{"formula": "CdZn₅O₆", "sg": "Cm", "case": "-2% [100] uniaxial strain", "xc": "GGA-PBE", "theoretical band gap E_g [eV]": 0.45}
{"formula": "AgLiNb₂O₆", "sg": "R3", "xc": "GGA-PBEsol", "theoretical band gap E_g [eV]": 2.11}
{"formula": "Sc₂GaAlS₆", "sg": "R3", "case": "+2% strain along the [0001] axis, no transverse cell relaxation", "xc": "GGA-PBEsol", "theoretical band gap E_g [eV]": 1.52}
{"formula": "Tl₂MgZnH₆", "sg": "Fm3̄m", "case": "(110)-plane biaxial strain: +2.4%", "xc": "HSEsol", "remark": "doubtful: the step to a band edge, which was taken from another method's bands, may not hold here", "theoretical band gap E_g [eV]": 1.37}
{"formula": "SnO₂", "sg": "P3₂21", "xc": "GGA-PBEsol", "theoretical band gap E_g [eV]": 1.78, "experiment": "SnO2 (tetragonal): band gap 3.6 eV (bulk value)"}
{"formula": "SnTeO4", "sg": "Cmmm", "xc": "TPSS", "theoretical band gap E_g [eV]": 0.64}
{"formula": "ScInAl₄N₆", "sg": "Cm", "case": "(010)-plane biaxial strain: -0.75%", "xc": "revPBE", "theoretical band gap E_g [eV]": 3.13}
{"formula": "NaSbTe₂", "sg": "R3̄m", "case": "+3.6% strain along the [0001] axis, no transverse cell relaxation", "xc": "HSE06@PBE", "theoretical band gap E_g [eV]": 1.14, "experiment": "unstrained NaSbTe2 (alloy, Fm-3m): band gap 0.47 eV"}
{"formula": "Pb₃Sn₂Se₂Te₃", "sg": "I4mm", "xc": "GGA-PBEsol", "theoretical band gap E_g [eV]": 0.27}
{"formula": "beta-TaNO", "sg": "P2₁/c", "case": "(010) biaxial strain, ε_∥ = +1.6%, ε_⊥ = 0", "xc": "HSE06@PBE", "theoretical band gap E_g [eV]": 3.26, "experiment": "unstrained TaNO (P21/c): band gap 2.5 eV (approximate value)"}
{"formula": "ZrOs2", "sg": "P63/mmc", "case": "-1.2% biaxial strain in the (0001) plane", "xc": "LAK", "theoretical band gap E_g [eV]": 0.00, "experiment": "unstrained ZrOs2 (P63/mmc): band gap 0 eV (a metal, no gap)"}
{"formula": "γ′-Fe₃NiN", "xc": "r²SCAN", "theoretical band gap E_g [eV]": 0.00}
{"formula": "cubic Cs₃Sb", "case": "-2.4% [110] uniaxial strain", "xc": "HSE06@PBE", "theoretical band gap E_g [eV]": 1.43, "experiment": "unstrained Cs3Sb (DO3, Fm-3m): band gap 1.6 eV"}
{"formula": "PbBi₂TiO₆", "sg": "R32", "case": "pressure: 6 GPa", "xc": "GW (G0W0@PBE)", "theoretical band gap E_g [eV]": 1.33}
{"formula": "Sn₂SiGeO₈", "sg": "Cmmm", "case": "pressure: 2 GPa", "xc": "HSE06@PBE", "theoretical band gap E_g [eV]": 3.43}
{"formula": "WMo₃O₁₂", "sg": "Pm", "xc": "rVV10", "theoretical band gap E_g [eV]": 1.45}
{"formula": "PdS2", "sg": "Pa-3", "case": "on the lattice of PdSe2", "xc": "rVV10", "theoretical band gap E_g [eV]": 0.00, "experiment": "unstrained PdS2 (Pbca): band gap 0.7 eV"}
{"formula": "Zn₃In₂S₆", "sg": "P3m1", "case": "+1.5% [11̄00] uniaxial strain", "xc": "LDA", "theoretical band gap E_g [eV]": 0.15, "experiment": "unstrained Zn3In2S6 (P3m1): band gap 2.8 eV (optical absorption)"}
{"formula": "cubic TiO₂", "sg": "Fm3̄m", "xc": "GFN1-xTB (tight binding)", "theoretical band gap E_g [eV]": 0.44, "experiment": "TiO2 (phase not stated): band gap 3.0 eV (bulk)"}
{"formula": "γ-TiAl", "sg": "P4/mmm", "case": "at the lattice parameters of TiGa", "xc": "GGA-PBEsol", "theoretical band gap E_g [eV]": 0.00, "experiment": "unstrained TiAl (phase not stated): band gap 0 eV (metallic, no gap)"}
{"formula": "BaMnO₃", "sg": "P6₃mc", "case": "(0001)-plane biaxial strain: +1.5%", "xc": "GGA-PBEsol", "remark": "doubtful: the gap is so narrow that the bands may be crossed or inverted", "theoretical band gap E_g [eV]": 0.06}
{"formula": "IrP₂", "sg": "P2₁/c", "xc": "HSE06@PBE", "theoretical band gap E_g [eV]": 1.27, "experiment": "optical gap 1.0 eV (arsenopyrite, powder, 295 K, approximate, diffuse reflectance)"}
{"formula": "beta-LiGaO₂", "case": "-0.5% [010] uniaxial strain", "xc": "HSE06@PBE", "theoretical band gap E_g [eV]": 5.03, "experiment": "unstrained LiGaO2 (orthorhombic, Pna21): band gap 5.6 eV"}
{"formula": "FeMnCuNi", "sg": "Pmmm", "case": "at the lattice parameters of FeMnPdNi", "xc": "PW91", "theoretical band gap E_g [eV]": 0.00}